Computed values

Task: estimate the GGA-PBEsol result for RuCuBi2O6 [#146] (remark: not the ground state; doubtful: the cell's symmetry or starting geometry may have kept it from a lower structure).
Answer: a 5.654 Å, lattice constant c 14.17 Å, mass density 8.615 g cm⁻³, average nearest-neighbour interatomic distance 2.013 Å, shortest Ru–X distance (X in the first shell) 1.949 Å and maximum first-shell Ru–neighbour separation r_max 1.984 Å

Task: estimate the HSE result for ordered Rb0.5Cs0.25K0.25AgS [#12].
Answer: a 21.22 Å, b-axis lattice constant 4.393 Å, lattice constant c 7.642 Å, mass density 4.499 g cm⁻³, average nearest-neighbour interatomic distance 2.856 Å and lattice angle β of the conventional cell 110.8 degrees

Task: estimate the r²SCAN result for W2AuPd3 [#25] (+0.8% uniaxial strain along [001]).
Answer: a 2.769 Å, b-axis lattice constant 3.981 Å, lattice constant c 8.311 Å, mass density 16.02 g cm⁻³, average nearest-neighbour interatomic distance 2.723 Å and shortest Pd–X distance (X in the first shell) 2.706 Å

Q: What does r²SCAN give for HgZn5Te6 [C222]?
A: The a is 6.188 Å, the b-axis lattice constant is 18.56 Å, the lattice constant c is 6.188 Å, the mass density is 6.043 g cm⁻³ and the average nearest-neighbour interatomic distance is 2.664 Å.

Task: estimate the r²SCAN result for Zr2AuAg [#99].
Answer: a 3.511 Å, lattice constant c 6.469 Å, mass density 10.15 g cm⁻³ and average nearest-neighbour interatomic distance 2.904 Å

Task: estimate the r2SCAN+rVV10 result for FeC2N2S2 [#12] (remark: not the ground state).
Answer: a 10.55 Å, b-axis lattice constant 3.687 Å, lattice constant c 6.110 Å, mass density 2.481 g cm⁻³, average nearest-neighbour interatomic distance 1.422 Å and lattice angle β of the conventional cell 104.3 degrees
Measurements on it find a = 10.63, b = 3.742, c = 6.168 Å (10 K, neutron powder diffraction, on the paper's own axes).

Q: What does GGA-PBEsol give for V2Pd [#69]?
A: The a is 3.287 Å, the b-axis lattice constant is 4.066 Å, the lattice constant c is 12.10 Å, the mass density is 8.556 g cm⁻³ and the average nearest-neighbour interatomic distance is 2.562 Å.

Task: estimate the r²SCAN result for PtNiCuAl3 [#156] (+2.4% uniaxial strain along [1-100]).
Answer: a 4.248 Å, lattice constant c 5.144 Å, mass density 8.392 g cm⁻³, average nearest-neighbour interatomic distance 2.513 Å, shortest Pt–X distance (X in the first shell) 2.550 Å and maximum first-shell Pt–neighbour separation r_max 2.614 Å